r²SCAN+SOC gives the TaPd2Cu (100) surface (#139) (slab thickness = 3.8 Å) a γ_surf of 2.2 J/m².

r2SCAN meta-GGA predicts that the (101) surface of Nb4GaSb2 (I4/mcm) (4.5 Å film) has a work function φ of 4.5 eV.

LDA+U gives Sn on the vanadium site in palmierite-type strontium orthovanadate (12.5% Sn substitution) a calculated largest eigenvalue gap in the neighborhood of the Fermi level of 3.650 eV. In experiments on undoped Sr3V2O8 (R-3m), the band gap is 3.45 eV (powder, 295 K, UV-visible diffuse reflectance).

mTASK gives As on the O site (next to 1 Fe) in K2NaFeO3 (#67) (1/12 substitution) a net spin magnetic moment per cell of 1 Bohr magnetons and a maximum spin magnetic moment on a single atom of 4.042 Bohr magnetons.

DFT (PBEsol) predicts that MnNiSn (#194) has a N(E) within ~0.2 eV of EF of 0.712 states/eV per atom, a DOS spin polarization near EF of -31.61 %, a G_VRH of 47.86 GPa, an E_VRH of 128.0 GPa, an elastic constant C11 of 216.9 GPa and an elastic constant C12 of 142.1 GPa.

r2SCAN meta-GGA predicts that Pd on the Ir site in CsBaIrH6 (#216) (1/8 substitution) has a lattice parameter a of 8.385 Å, an average nearest-neighbor distance at the 6-coordinate dopant site of 1.676 Å and a per-atom volume change ΔV/V0 of 0.253 %.

r²SCAN+rVV10 predicts that a neutral Te-site vacancy (site 3 of 4) in ordered Sn0.4Ge0.6Se0.2Te0.8 (#8) (supercell size: 30 atoms, reference: pure elements) has a ΔEf of 2.3 eV.

HSE06 hybrid DFT predicts that the Mg3Y3Au2Ga (10-10) surface (#189) (slab thickness = 13.1 Å) has a work function φ of 3.3 eV.

HSE06 hybrid DFT predicts that a neutral Lu-site vacancy in Lu4Ru7Ge6 (#229) (simulation box of 34 atoms) has a N(E) within ~0.4 eV of EF of 0.481 states/eV per atom.

BLYP predicts that the (010) surface of MgCd2SSe2 (Immm) (11.0 Å film) has a conduction band minimum below the vacuum level of 4.3 eV.

rVV10 predicts that Bi on the Ti site (3-fold site) in ordered TiMoS3.5Te0.5 (#156) (1/8 substitution) has a N(E) within ~0.4 eV of EF of 0.373 states/eV per atom, a DOS spin polarization near EF of 6.05 % and a maximum spin magnetic moment on a single atom of 0.278 Bohr magnetons.

HSE06 hybrid DFT gives a neutral Ni-on-S antisite in FeNi2S4 (I41/amd) (28-atom cell) (remark: doubtful) a net spin magnetic moment per cell of 7.997 Bohr magnetons and a maximum spin magnetic moment on a single atom of 3.495 Bohr magnetons.

QSGW gives cubic boron monoarsenide (#216) a calculated bandgap of 1.8 eV. As measured, BAs (F-43m) has a band gap of 1.83 eV (zincblende, single crystal, UV-Vis transmission).

DFT (PBEsol) predicts that a neutral Ba-site vacancy in Ba2GaBi5 (#107) (supercell size: 32 atoms, reference: pure elements) has a ΔEf of 2.8 eV.

HSE06 hybrid DFT gives the BaAu6Ge (10-10) surface (#166) (slab thickness = 9.8 Å) a N(E) within ~0.2 eV of EF of 0.229 states/eV per atom.

DFT (PBEsol) gives a neutral Ti-site vacancy in ZrTi2V3C6 (#2) (supercell size: 24 atoms, reference: pure elements) a ΔEf of 7.1 eV.